DFT results

rhombohedral Zr₂NP (R3̄m) by PET-OMat-S (machine-learned potential) => elastic constant C44 132.6 GPa, Poisson's ratio (Hill) 0.255, longitudinal sound velocity v_l (polycrystalline) 7.128 km/s, shear sound speed (polycrystalline) 4.090 km/s, Debye temperature derived from elastic moduli 545.7 K
rhombohedral AlGa₂InS₆ (R3) by MACE-MPA-0 (machine-learned potential) => elastic constant C44 16.37 GPa
wurtzite GaAs (P63mc) by GGA-PBE => elastic constant C44 31.93 GPa
tetragonal ordered GaP₀.₅Sb₀.₅ (P4̄m2), keeping the Ga₂AsSb lattice by GGA-PBEsol => elastic constant C44 43.78 GPa, Poisson's ratio (Hill) 0.199, longitudinal sound velocity v_l (polycrystalline) 4.502 km/s, shear sound speed (polycrystalline) 2.760 km/s, Debye temperature derived from elastic moduli 307.8 K
InGa2BAs4 (P3m1) by PET-OMat-S (machine-learned potential) => elastic constant C44 29.88 GPa, Poisson's ratio (Hill) 0.279, calculated Vickers hardness (empirical relation) 4.967 GPa, longitudinal sound velocity v_l (polycrystalline) 4.555 km/s, shear sound speed (polycrystalline) 2.520 km/s, Debye temperature derived from elastic moduli 295.5 K
hexagonal Nb₂SiAs (P6₃/mmc) by MACE-MPA-0 (machine-learned potential) => elastic constant C44 136.4 GPa, Poisson's ratio (Hill) 0.280, longitudinal sound velocity v_l (polycrystalline) 6.083 km/s, shear sound speed (polycrystalline) 3.361 km/s, Debye temperature derived from elastic moduli 430.8 K
tetragonal SrBaGe₂O₆ (P4/mmm) by SevenNet-0 (machine-learned potential) => elastic constant C44 121.1 GPa
Ga3NPAs (P3m1) by PET-OMat-S (machine-learned potential) => elastic constant C44 40.72 GPa
Mg3Al (Pm-3m) by GGA-PBEsol => elastic constant C44 28.47 GPa, Poisson's ratio (Hill) 0.271, longitudinal sound velocity v_l (polycrystalline) 6.307 km/s, shear sound speed (polycrystalline) 3.535 km/s, Debye temperature derived from elastic moduli 426.9 K
rhombohedral ordered InTe₀.₅Se₀.₅ (R3m) by DFT-LDA (remark: doubtful) => elastic constant C44 9.84 GPa, Poisson's ratio (Hill) 0.280
trigonal ordered CuS₀.₇₅Se₀.₂₅ (P3m1) by PET-OMAD-S (machine-learned potential) => elastic constant C44 14.92 GPa
rhombohedral TaHf₄C₅ (R3̄m) by PET-OMAD-S (machine-learned potential) => elastic constant C44 200.1 GPa, Poisson's ratio (Hill) 0.218, longitudinal sound velocity v_l (polycrystalline) 5.960 km/s, shear sound speed (polycrystalline) 3.580 km/s, Debye temperature derived from elastic moduli 515.9 K
trigonal MgGeN₂ (magnesium germanium nitride) (P3m1) by PBEsol+D3(BJ) => elastic constant C44 50.38 GPa
TaZr2N3 (I4/mmm) by PET-OMat-S (machine-learned potential) => elastic constant C44 71.45 GPa, Poisson's ratio (Hill) 0.319, longitudinal sound velocity v_l (polycrystalline) 6.517 km/s, shear sound speed (polycrystalline) 3.363 km/s, Debye temperature derived from elastic moduli 494.3 K
tetragonal Ag₃Ni₃Sb₂ (P4mm) by MACE-MPA-0 (machine-learned potential) => elastic constant C44 15.65 GPa
wurtzite GaP (P63mc) by GFN1-xTB (tight binding) => elastic constant C44 32.16 GPa, Poisson's ratio (Hill) 0.262, calculated Vickers hardness (empirical relation) 5.910 GPa, longitudinal sound velocity v_l (polycrystalline) 5.717 km/s, shear sound speed (polycrystalline) 3.248 km/s, Debye temperature derived from elastic moduli 380.6 K; vs observed: GaP (F-43m): Poisson's ratio = 0.31 (single crystal), longitudinal speed of sound = 6.3 km/s, transverse speed of sound = 3.75 km/s; GaP (zincblende, F-43m): hardness = 940 kgf/mm², Debye temperature = 456 K
rhombohedral ZrSiC₂ (R3m) by PET-MAD-S 1.6 (machine-learned potential) (remark: doubtful: the cell is unstable against strain in DFT) => elastic constant C44 28.05 GPa, Poisson's ratio (Hill) 0.329, longitudinal sound velocity v_l (polycrystalline) 7.321 km/s, shear sound speed (polycrystalline) 3.700 km/s, Debye temperature derived from elastic moduli 520.0 K
cuprite (red copper oxide) by PBE+U => elastic constant C44 9.32 GPa, Poisson's ratio (Hill) 0.461, longitudinal sound velocity v_l (polycrystalline) 4.212 km/s, shear sound speed (polycrystalline) 1.137 km/s, Debye temperature derived from elastic moduli 163.9 K; vs observed: C44 = 12.14 GPa (293 K, ultrasonic pulse echo), Poisson's ratio = 0.455 (Cu2O type, Hill average from single-crystal elastic constants, ultrasonic pulse), longitudinal speed of sound = 4.5 km/s (single crystal), Debye temperature = 182 K (298 K, from Debye-Waller factor, using heavy-atom mass only, X-ray diffraction)
cubic Al₄P₃N (P4̄3m) by GGA-PBEsol => elastic constant C44 70.19 GPa, Poisson's ratio (Hill) 0.277, calculated Vickers hardness (empirical relation) 8.260 GPa, longitudinal sound velocity v_l (polycrystalline) 8.305 km/s, shear sound speed (polycrystalline) 4.616 km/s, Debye temperature derived from elastic moduli 591.0 K
B2 ruthenium monoaluminide (Pm3̄m) by optB88-vdW => elastic constant C44 118.0 GPa, Poisson's ratio (Hill) 0.278, longitudinal sound velocity v_l (polycrystalline) 6.550 km/s, shear sound speed (polycrystalline) 3.634 km/s, Debye temperature derived from elastic moduli 502.5 K; vs observed: Poisson's ratio = 0.28 (polycrystal, experimental column of Table 8)
rock-salt titanium(IV) carbide by GGA-PBEsol => elastic constant C44 174.3 GPa, Poisson's ratio (Hill) 0.213, longitudinal sound velocity v_l (polycrystalline) 10.25 km/s, shear sound speed (polycrystalline) 6.188 km/s, Debye temperature derived from elastic moduli 947.7 K; vs observed: C44 = 175 GPa, Poisson's ratio = 0.188 (NaCl type, ceramic, 296 K, hot pressed, porosity below 2%), longitudinal speed of sound = 10.09 km/s (ceramic, 96% dense, pulse-echo ultrasonic), transverse speed of sound = 6.1 km/s (ceramic, 96% dense, pulse-echo ultrasonic), Debye temperature = 845 K (calorimetric, per gram-atom of alloy, low-temperature heat capacity)
trigonal GaCu₂ScO₄ (P3̄m1) by MACE-MPA-0 (machine-learned potential) => elastic constant C44 25.56 GPa, Poisson's ratio (Hill) 0.344, longitudinal sound velocity v_l (polycrystalline) 6.119 km/s, shear sound speed (polycrystalline) 2.984 km/s, Debye temperature derived from elastic moduli 431.0 K
hexagonal Hg₆TaMg (P6̄m2) by PET-OMat-S (machine-learned potential) => elastic constant C44 15.01 GPa, Poisson's ratio (Hill) 0.390, longitudinal sound velocity v_l (polycrystalline) 2.512 km/s, shear sound speed (polycrystalline) 1.068 km/s, Debye temperature derived from elastic moduli 129.2 K
cubic AuCo₃ (Pm3̄m) by GGA-PBEsol => elastic constant C44 138.1 GPa, maximum spin magnetic moment on a single atom 1.684 Bohr magnetons, Poisson's ratio (Hill) 0.285, longitudinal sound velocity v_l (polycrystalline) 5.264 km/s, shear sound speed (polycrystalline) 2.885 km/s, Debye temperature derived from elastic moduli 417.4 K